Calculated properties

PtNi3Si4 (P21/m) by vdW-DF-cx → electronic density of states near the Fermi level (within about 0.4 eV) 0.294 states/eV per atom
ordered SrMg0.25Zn0.75 (Pmm2, no. 25), neutral point defect V_Zn (7-fold site), 32-atom cell, from the pure elements by vdW-DF2 (remark: doubtful: it includes the strain energy of another functional's geometry) → formation enthalpy 1.1 eV
Cs2MnF2Cl4 (I4/mmm), (100) surface, 6.9 Å film by HISS → magnetic moment 0.3 μ_B/atom
V2Ir9Cu (P4/mmm, no. 123), neutral point defect Vac_Ir (site 4 of 4), 48-atom cell by optB86b-vdW → electronic density of states near the Fermi level (within about 0.4 eV) 0.819 states/eV per atom
RbVO3 (Pbcm), (010) surface, 22.6 Å film by HSE06 → calculated band gap E_g 4.4 eV; vs expt.: bulk RbVO3 (Pbcm): band gap = 3.1 eV (powder, 295 K, diffuse reflectance)
Cd2Zn3S2Te3 (R3m) by HSE06 → calculated direct gap E_g,dir 0.949 eV
La2Pd3AuAs4 (P-4m2, no. 115), neutral point defect V_Pd (5-fold site), 30-atom cell by PBEsol → electronic density of states near the Fermi level (within about 0.4 eV) 0.396 states/eV per atom
PbSnSe2 (P4/nmm), (100) surface, 8.7 Å film by rev-vdW-DF2 (remark: doubtful: it includes the strain energy of another functional's geometry) → specific surface energy 0.4 J m⁻²
Cs2PbF6 (P-3m1) by PBEsol (remark: doubtful) → hole effective mass m_h* harmonically averaged over directions 8.213 m_0
Sc3Cu2Zn (P4/mmm, no. 123) by v2-sregTM → electronic density of states near the Fermi level (within about 0.4 eV) 0.813 states/eV per atom
Bi2GeO5 (Cm, no. 8), point defect N_O (site 3 of 4), 1 in 20 by r2SCAN (remark: doubtful: it includes the strain energy of another functional's geometry) → energy of substitution 4.9 eV
CaIr2Ge2 (I4/mmm, no. 139), neutral point defect V_Ca, 25-atom cell, from the pure elements by r2SCAN → formation enthalpy 3.4 eV
ordered Mg0.8Zn0.2In (P4/mmm, no. 123), (110) face, 4.5 Å film by LDA → vacuum work function 4.2 eV
La2AsTe (R-3m, no. 166), (11-20) face, 11.0 Å film by PBEsol+SOC → vacuum work function 2.9 eV
NiPd3Ti4 (Cm, no. 8) by r2SCAN → electronic density of states near the Fermi level (within about 0.4 eV) 1.001 states/eV per atom
Fe2Co3Pt3 (Pmmm, no. 47) by r2SCAN → cell length a 3.638 Å, b-axis length 3.782 Å, unit cell dimension c 7.604 Å